First-principles data

Compound & Symmetry & Case & Method & Result & experiment \\
\hline
CoIrN₄I₃ & #65 & - & r2SCAN & volume 45 Å³/atom & - \\
LiSrP & P63/mmc & - & HSE06 & calculated least direct gap 2.16 eV; calculated band gap with spin-orbit coupling 2.05 eV; density 3.15 g/cm³; energy above competing phases -65 meV/atom & - \\
Hf₂N₂Te & #71 & - & HSEsol & net moment 0.0 μB/atom & - \\
Cs₂Sc₁₂Ge₃S₁₂ & #12 & - & r2SCAN & shear modulus 36 GPa; Young's modulus 90 GPa & - \\
InGe₁₅Te₃₁I & #1 & spin-restricted & r²SCAN+rVV10 & volume 34 Å³/atom & - \\
Zn₂NiRe₂TeO₁₄ & #147 & - & r²SCAN+rVV10 & calculated band gap 1.6 eV & - \\
MgGa₂SnN₄ & #114 & - & r2SCAN & density 5.57 g/cm³; energy above competing phases 67 meV/atom; cohesive energy 4.24 eV/atom & - \\
Zr8Sn15TcO47F & P1 & - & r2SCAN & density 6.38 g/cm³; energy above competing phases 116 meV/atom; cohesive energy 5.65 eV/atom & - \\
quartz-type boron arsenate & - & - & r2SCAN & bulk modulus 87 GPa & BAsO4 (I-4): bulk modulus 49 GPa (powder, high-pressure X-ray diffraction) \\
ordered Ga₀.₇₅Al₀.₂₅N & #215 & - & r2SCAN & shear modulus 117 GPa; Young's modulus 293 GPa & - \\
Sr2CaTeO6 & P21/c & (10-2) surface & r2SCAN & surface energy 1.3 J/m2 & - \\
FePtB & #63 & - & r2SCAN & energy of formation -0.2 eV/atom & - \\
Ge₅₃Te & #216 & (100) face & r2SCAN & surface energy 1.1 J/m2 & - \\
2-manganese tetraphosphide & #2 & - & r2SCAN & net moment 0.0 μB/atom & - \\
CrTi₂₃O₄₈ & #1 & element: O & r2SCAN & energy of a vacancy of O in a face 4.20 eV & - \\
Cu₆GeMoS₈ & #216 & (110) face & r2SCAN & surface energy 0.6 J/m2 & - \\